Computed values

At the DFT-r2SCAN level, Ge substituting for Sn in SnInO4 (space group I-4m2) (1 in 5) shows a lattice constant a of 4.018 Å, a lattice constant c of 10.44 Å, a mean distance from the doped site to its 6 nearest neighbours of 1.893 Å and a change in volume per atom of -2.466 %.
According to DFT-r2SCAN, Pt9V2Zn (space group P4/mmm, tetragonal) has a lattice constant a of 3.887 Å and a lattice constant c of 11.71 Å.
At the DFT-r2SCAN level, Ge2LaRh (space group Cmcm, orthorhombic) shows a lattice constant a of 4.401 Å, a lattice constant b of 17.28 Å and a lattice constant c of 4.352 Å.
At the DFT-r2SCAN level, Os2Si2Yb (space group I4/mmm, tetragonal) shows a lattice constant a of 4.181 Å and a lattice constant c of 9.559 Å. As measured, it has a = 4.115, c = 9.616 Å.
According to DFT-HSE06, ordered Sc0.2Al0.8N (space group I-4m2, tetragonal) has a lattice constant a of 3.153 Å and a lattice constant c of 22.41 Å.
According to DFT-r2SCAN, CaGaPt2Si (space group P4/nmm, tetragonal) has a lattice constant a of 4.162 Å, a lattice constant c of 10.36 Å, a density of 9.771 g/cm³, a mean distance to the nearest neighbour of 2.578 Å and a shortest distance between two atoms of 2.360 Å.
At the DFT-PBEsol level, Cu2YZn3 (space group P6/mmm, hexagonal) shows a lattice constant a of 5.077 Å and a lattice constant c of 4.121 Å.
At the DFT-r2SCAN level, C substituting for N (site 1 of 3) in In2Al2N3P (space group Pm) (1 in 12) shows a lattice constant a of 5.915 Å, a lattice constant b of 3.302 Å, a lattice constant c of 6.098 Å, a mean distance from the doped site to its 4 nearest neighbours of 2.070 Å and a change in volume per atom of -0.966 %.
According to DFT-r2SCAN, Cd5O6Zn (space group C2/m, monoclinic) has a lattice constant a of 5.679 Å, a lattice constant b of 9.860 Å, a lattice constant c of 5.672 Å and a β of the conventional cell of 109.4 °.
At the DFT-r2SCAN level, the N_C defect (site 2 of 3) in C5NbSi4 (space group I-4m2, tetragonal) (1 out of 25) shows a lattice constant a of 3.115 Å, a lattice constant c of 22.81 Å, a mean distance from the doped site to its 4 nearest neighbours of 1.915 Å and a change in volume per atom of -0.520 %.
According to r2SCAN+D3(BJ), C3N (space group Cmmm) has a lattice constant a of 4.254 Å, a lattice constant b of 7.362 Å and a lattice constant c of 6.399 Å.
According to DFT-r2SCAN, the Hf_Zr defect in Ag2Au2Mg2ScZr (space group P-4m2, tetragonal) (1 out of 4) has a lattice constant a of 4.729 Å, a lattice constant c of 6.654 Å, a mean distance from the doped site to its 8 nearest neighbours of 2.851 Å and a change in volume per atom of -0.277 %.
At the DFT-r2SCAN level, the Au_Sn defect (next to 3 S and 3 Se) in Pb3S4Se2Sn3 (space group P-1, triclinic) (1 out of 9) (remark: doubtful: the cells may differ in a second way, such as a distortion that only some of them made, so their differences needn't come from the stated change) shows a lattice constant a of 4.231 Å, a lattice constant b of 8.520 Å, a lattice constant c of 9.412 Å, a mean distance from the doped site to its 6 nearest neighbours of 3.030 Å and a change in volume per atom of 1.426 %.
At the DFT-r2SCAN level, Ge substituting for Ga (8-fold site) in Au8Ga3Sn2 (space group C2/m) (1 in 6) shows a lattice constant a of 13.87 Å, a lattice constant b of 7.846 Å, a lattice constant c of 5.043 Å, a mean distance from the doped site to its 8 nearest neighbours of 2.797 Å and a change in volume per atom of 0.197 %.
According to DFT-r2SCAN, SiW2 (space group I4/mcm, tetragonal) has a lattice constant a of 5.943 Å and a lattice constant c of 4.896 Å.
At the DFT-r2SCAN level, Sn substituting for P in Ga4NP2As (space group P-4m2) (1 in 8) shows a lattice constant a of 3.749 Å, a lattice constant c of 10.64 Å, a mean distance from the doped site to its 4 nearest neighbours of 2.540 Å and a change in volume per atom of 2.448 %.